Formula & Symmetry & System & Functional & Remark & Result & experiment \\
\hline
CsCNS & No. 62 & - & r2SCAN & - & lattice constant a 8.039 Å; lattice constant b 6.301 Å; lattice constant c 8.413 Å; density 2.977 g/cm³; mean distance to the nearest neighbour 1.793 Å; shortest distance between two atoms 1.185 Å & a = 7.978, b = 6.332, c = 8.332 Å (diffraction, on the paper's own axes), density 2.98 g/cm³ (orthorhombic) \\
manganese iron telluride (Mn$_3$FeTe$_4$) & No. 164 & (10-10) facet, 3.5 Å film & optB88-vdW & doubtful: it includes the strain energy of another functional's geometry & surface energy 0.56 J/m2 & - \\
zinc-blende SiGe & - & (110) facet, 15.8 Å film, hydrogen-capped & PBE & - & surface energy relative to the bulk and H2 molecules 0.224 J/m² & - \\
SnIrO4 & I41md & neutral O interstitial, 24-atom cell & PBE & - & density of states within about 0.4 eV of the Fermi level 0.377 states/eV per atom & - \\
titanium vanadium oxide (TiVO$_4$) & No. 65 & neutral v$_{\mathrm{O}}$ (next to 2 Ti and 1 V), 24-atom cell, from the pure elements & RPBE & doubtful: it includes the strain energy of another functional's geometry & formation energy 3.55 eV & - \\
Zn$_2$AsI & No. 156 & - & PBEsol & without LO-TO splitting & highest zone-center phonon 261 cm-1 & - \\
hafnium tungsten oxide (HfWO$_4$) & No. 31 & (100) facet, 4.5 Å film & r2SCAN & - & electron affinity 2.51 eV & - \\
magnesium nickel oxide (MgNi$_2$O$_3$) & No. 164 & (10-10) facet, 10.3 Å film & PBEsol & - & mean distance to the nearest neighbour 1.960 Å; distance between the film's outermost nuclei 8.998 Å; shortest distance between two atoms 1.829 Å & - \\
hexagonal H$_4$NF & - & C$_{\mathrm{N}}$, 1 in 6 & RPBE & - & net spin moment of the cell 1 μB; largest spin moment on one atom 0.277 μB & - \\
MnP-type ZrTe & Pnma & (001) surface, 10.5 Å film & PET-OMAD-S (machine-learned potential) & - & surface energy 1.04 J/m2 & - \\
body-centered cubic strontium & - & - & PBEsol & - & density of states within about 0.2 eV of the Fermi level 1.133 states/eV per atom; mean Fermi velocity 2.944 10⁵ m/s & - \\
gallium aluminum arsenide (GaAl$_2$As$_3$) & No. 119 & (100) facet, 8.0 Å film & r2SCAN+D3(BJ) & - & electron affinity 4.14 eV & - \\
calcium magnesium fluoride (Ca$_3$MgF$_8$) & No. 221 & - & PW91 & - & volume 12.9 Å³/atom & - \\
Al4SbAs3 & P-43m & - & MACE-MPA-0+D3(BJ) (machine-learned potential) & - & volume 24.0 Å³/atom & - \\
molybdenum iridium oxide (Mo$_3$IrO$_8$) & No. 10 & - & MS2 & - & density of states within about 0.4 eV of the Fermi level 0.244 states/eV per atom; spin polarisation near the Fermi level 89.07 %; largest spin moment on one atom 1.778 μB & - \\
TaSiC$_2$ & No. 156 & N$_{\mathrm{C}}$ (site 5 of 6), 1 in 18 & PBE & doubtful: it includes the strain energy of another functional's geometry & substitution energy -1.76 eV & - \\
Sn$_2$SSe & No. 31 & (100) facet, 4.1 Å film & PBE & - & ionization potential 4.92 eV & - \\
B1 tantalum carbide & - & (001) facet, 4.4 Å film & CHGNet 0.3.0 (machine-learned potential) & - & surface energy 0.77 J/m2 & TaC (phase not stated): mean surface energy 1.29 J/m² (1373 K) \\
ZrTi$_2$CN$_2$ & No. 107 & - & r2SCAN & - & density of states within about 0.4 eV of the Fermi level 0.310 states/eV per atom & - \\
SiGe$_5$N$_8$ & No. 166 & - & r2SCAN & - & volume 9.7 Å³/atom & - \\
4H-zinc sulfide & - & (10-10) facet, 10.0 Å film & HSEsol & - & ionization potential 6.55 eV & ZnS (phase not stated): ionisation energy 7.5 eV (photothreshold) \\
α-magnesium hydride & No. 136 & (100) facet, 9.0 Å film & HSE06@PBE & - & computed band gap 4.56 eV & - \\
CoPt2Ni & Pmmm & (110) surface, 8.7 Å film & PBE & - & density of states within about 0.2 eV of the Fermi level 1.279 states/eV per atom; spin polarisation near the Fermi level -58.68 %; largest spin moment on one atom 2.002 μB & - \\
TaWN2 & P3m1 & (11-20) surface, 9.1 Å film & PBEsol & - & work function 4.25 eV & - \\
platinum tin sulfide (PtSnS) & No. 198 & (001) facet, 12.2 Å film & PBE & doubtful: it includes the strain energy of another functional's geometry & surface energy 0.92 J/m2 & - \\
barium titanium lead oxide (Ba$_2$TiPbO$_6$) & No. 99 & - & revPBE & doubtful: it includes the strain energy of another functional's geometry & formation energy -2.21 eV/atom & - \\
cadmium mercury zinc selenide (CdHg$_3$Zn$_4$Se$_8$) & No. 160 & - & PBE & - & formation energy -0.48 eV/atom & - \\
Al$_3$GaP$_2$As$_2$ & No. 6 & - & r2SCAN & - & lattice constant a 6.819 Å; lattice constant b 3.938 Å; lattice constant c 6.820 Å & - \\
SnPbSSe & No. 160 & - & HSE06 & - & computed band gap 0.43 eV & - \\
Al$_2$PAs & No. 115 & neutral As$_{\mathrm{Al}}$, 32-atom cell & HSE06@PBE & - & computed widest gap near the Fermi level 0.753 eV; computed gap between filled and empty levels 0.570 eV & - \\
iron cobalt nickel boride (Fe$_2$CoNiB$_4$) & No. 6 & Al$_{\mathrm{B}}$ (next to 2 B, 2 Co, 3 Fe and 2 Ni), 25% Al & LDA & - & lattice constant a 4.254 Å; lattice constant b 2.750 Å; lattice constant c 5.934 Å; mean distance from the doped site to its 9 nearest neighbours 2.342 Å; change in volume per atom 16.04 % & - \\
ZnAl$_6$ intermetallic & No. 166 & neutral V$_{\mathrm{Al}}$ (site 2 of 3), 28-atom cell & r2SCAN & - & density of states within about 0.4 eV of the Fermi level 0.376 states/eV per atom & - \\